Task: estimate the DFT (r2SCAN) result for F_O in t-zirconium dioxide (1 in 16).
Answer: calculated largest gap near EF 4.485 eV and calculated E_gap (HOMO-LUMO) 0.000 eV
When undoped ZrO2 (tetragonal, P42/nmc) is measured, the band gap is 5.78 eV (direct).

Task: estimate the MACE-MPA-0 (machine-learned potential) result for Zr6CN5 in Cmmm.
Answer: ΔHf -1.6 eV/atom

Q: What does rev-vdW-DF2 give for a two-dimensional (2D) nanosheet of monoclinic ordered Sn0.5Ge0.5S in P21/m (1 layer)?
A: The CBM depth below vacuum is 4.0 eV.

Task: estimate the DFT (LDA) result for monoclinic LaYSc2O6 in Cm.
Answer: ΔHf -3.8 eV/atom

Task: estimate the MACE-MPA-0 (machine-learned potential) result for a two-dimensional (2D) nanosheet of ordered GeTe0.75S0.25.
Answer: ΔE_mix vs. isostructural 2D GeS and 2D GeTe 10.71 meV per atom

Task: estimate the PET-OMat-S (machine-learned potential) result for V_Fe^0 in marcasite iron(II) disulfide (24-atom cell, Fe-rich).
Answer: ΔEf 2.4 eV

Q: What does r²SCAN+rVV10 give for a two-dimensional (2D) nanosheet of monoclinic ordered W0.5Mo0.5Te2 in Cm (1 layer)?
A: The cleavage energy Ecl is 0.3 J/m^2.

Task: estimate the DFT-PBEsol result for a (010)-oriented surface of MnP-type palladium monosilicide in Pnma (5.2 Å film).
Answer: WF 4.7 eV

Q: What does HSE06@PBE give for a (11-20)-oriented surface of β-Zr2N2S (7.1 Å film)?
A: The calculated Eg is 2.7 eV.
When Zr2N2S (P63/mmc) is measured, the optical gap is 2.9 eV (film, nanostructure, 99 nm, ellipsometry).

Task: estimate the HSE06@PBE result for a two-dimensional (2D) nanosheet of rhombohedral zinc chloride (ZnCl2) in R-3m (1 layer).
Answer: ionization energy 8.9 eV

Task: estimate the r²SCAN+rVV10 result for a (010)-oriented surface of orthorhombic ordered Zr0.25Ti0.75O2 in Cmmm (10.0 Å film).
Answer: calculated Eg 1.9 eV

Task: estimate the DFT-PBEsol result for B_i^0 in AuBe5-type ZrCu5 (24-atom cell).
Answer: maximum change in position of a host atom 0.504 angstrom

Task: estimate the DFT (r2SCAN) result for a (001)-oriented surface of MnP-type nickel monosilicide in Pnma (5.6 Å film).
Answer: WF 4.4 eV
In the lab, NiSi (Pnma) shows a work function of 4.84 eV.

Q: What does MACE-MPA-0 (machine-learned potential) give for a (100)-oriented surface of monoclinic ordered NiGe0.5Si0.5 in P21 (4.6 Å film)?
A: The E_surf is 0.8 J/m^2.

Task: estimate the DFT (LDA) result for As_Te (site 2 of 5) in triclinic ordered Sb2Te2.5Se0.5 in P1 (1 in 20).
Answer: calculated E_gap (HOMO-LUMO) 0.000 eV

Q: What does DFT (LDA) give for a (001)-oriented surface of tetragonal indium bismuthide (InBi) in P4/nmm (9.8 Å film) (remark: doubtful: it includes the strain energy of another functional's geometry)?
A: The E_surf is 0.4 J/m^2.